Cu2Br3I [P-6m2]; DFT (LDA); volume 25.2 Å³/atom
GaInS3 [C2/m]; DFT (r2SCAN); computed smallest direct gap 0.715 eV [measured: GaInS3 (P61): band gap 2.73 eV (imaging spectroscopic ellipsometry)]
LuScF6 [P2/m]; PET-MAD-S 1.6 (machine-learned potential) (remark: without LO-TO splitting); highest zone-center phonon 521 cm-1
Al2In [P-3m1]; DFT-PBEsol; volume 19.6 Å³/atom
RuO4 [C2/c], at 2 GPa; vdW-DF-C09 (remark: doubtful); hole mass (harmonic mean over directions) 1.765 m_e
NiFeMn2 [P4/mmm]; DFT-PBE; lattice constant a 2.880 Å; lattice constant c 11.44 Å; density 7.859 g/cm³; mean distance to the nearest neighbour 2.477 Å
AlLa6Mg [P4/mmm]; PET-OMAD-S (machine-learned potential); volume 30.5 Å³/atom
Pb2SnSeTe2 [Imm2], +1.6% biaxial strain in the (010) plane, other dimensions held; DFT-PBEsol (remark: doubtful: the gap is so narrow that the bands may be crossed or inverted); computed smallest direct gap 0.074 eV
orthorhombic VCuLiO4, -4.5% (010) biaxial strain; hybrid DFT (HSE06); magnetic moment 0.14 μB/atom [measured: unstrained VCuLiO4 (Imma): saturation moment per atom 0.1643 μB (single crystal, in a saturating field, along c, 1.3 K, pulsed-field magnetisation)]
ordered Ba0.5Ca0.5ReH9 [P-3m1], uniaxially strained by +2.4% along [0001]; DFT-PBE; hole mass (harmonic mean over directions) 0.679 m_e; energy relative to the unstrained cell 0.779 meV/atom; uniaxial stress, positive in tension 1.596 GPa
ordered Sc0.25Ga0.25In0.5N [P-42m]; DFT-PBE; volume 14.8 Å³/atom
MgB2H8, sheet; DFT (r2SCAN); electron affinity 2.80 eV
RbC8 [P6/mmm], -2% (0001) biaxial strain; PET-MAD-S 1.6 (machine-learned potential); energy relative to the unstrained cell 19.21 meV/atom; mean in-plane stress, positive in tension -12.35 GPa
GeC2O6 [C2]; DFT (r2SCAN); hole mass (harmonic mean over directions) 2.012 m_e
AlGa2N3 [P3m1], uniaxially strained by -1.5% along [11-20]; DFT (LDA); volume 10.7 Å³/atom
Ge3Si3N8 [Imm2]; DFT (r2SCAN); lattice constant a 5.630 Å; lattice constant b 5.654 Å; lattice constant c 7.981 Å; density 5.414 g/cm³; mean distance to the nearest neighbour 1.853 Å; shortest distance from N to its first shell of neighbours 1.789 Å
Al2Se3 [P-3m1], +1.6% uniaxial strain along [1-100]; PBE+D3(BJ) (remark: doubtful: the gap is so narrow that the bands may be inverted); hole mass (harmonic mean over directions) 0.378 m_e
LiCr3O8 [Pnnm], spins ferromagnetic; B3LYP; largest spin moment on one atom 2.758 μB
GdTi4Cu8 [I4/mmm]; PBE+U; largest spin moment on one atom 7.000 μB
Al2MgCGe [P3m1], at 1.5 GPa; DFT-PBE; volume 15.4 Å³/atom
ordered CdSe0.5Te0.5 [R3m]; SevenNet-l3i5 (machine-learned potential); lowest optical phonon at the zone centre (negative if imaginary) 29.38 cm⁻¹
ordered Ta0.5Nb0.5N [P321], uniaxially strained by +1.5% along [1-100]; DFT (LDA); density of states within about 0.4 eV of the Fermi level 0.127 states/eV per atom
Ni3CoSi2 [Pmc2_1]; SevenNet-0 (machine-learned potential); lowest optical phonon at the zone centre (negative if imaginary) 85.16 cm⁻¹
ordered Ga0.375Al0.625As [P3m1], +2.4% (11-20) biaxial strain; DFT-PBEsol; hole mass (harmonic mean over directions) 0.143 m_e
wurtzite GaAs [P63mc]; DFT (r2SCAN); volume 22.8 Å³/atom [measured: GaAs (F-43m): volume 22.59 Å³/atom (diffraction)]
ordered Zn0.5Cd0.5CO3 [R-3]; PET-OMAD-S+D3(BJ) (machine-learned potential); volume 10.2 Å³/atom
KSc2AgS4 [P2/m]; LAK; computed band gap 1.94 eV
Al3NiPt [P3m1]; DFT-PBEsol; lattice constant a 4.109 Å; lattice constant c 5.040 Å; density 7.544 g/cm³; mean distance to the nearest neighbour 2.472 Å; shortest distance from Pt to its first shell of neighbours 2.501 Å; longest distance from Pt to its first shell of neighbours 2.832 Å
Cd2SrPAs [P4mm]; PET-OMAD-S (machine-learned potential); lowest optical phonon at the zone centre (negative if imaginary) 60.39 cm⁻¹
ordered Cd0.5Zn0.5WO4 [P2], -3% (010) biaxial strain; DFT-PBEsol; longest distance from Zn to its first shell of neighbours 2.374 Å; strain normal to the (010) plane 3.943 %
InTiN2 [P4/mmm], at the lattice parameters of HfTiN2; PET-OMat-S (machine-learned potential); elastic constant C44 72.97 GPa; Poisson's ratio (Hill average) 0.336; longitudinal speed of sound in a polycrystal 7.269 km/s; transverse speed of sound in a polycrystal 3.612 km/s; elastic Debye temperature 546.4 K
ordered AlP0.5As0.5 [Cc]; HSEsol; computed band gap 2.06 eV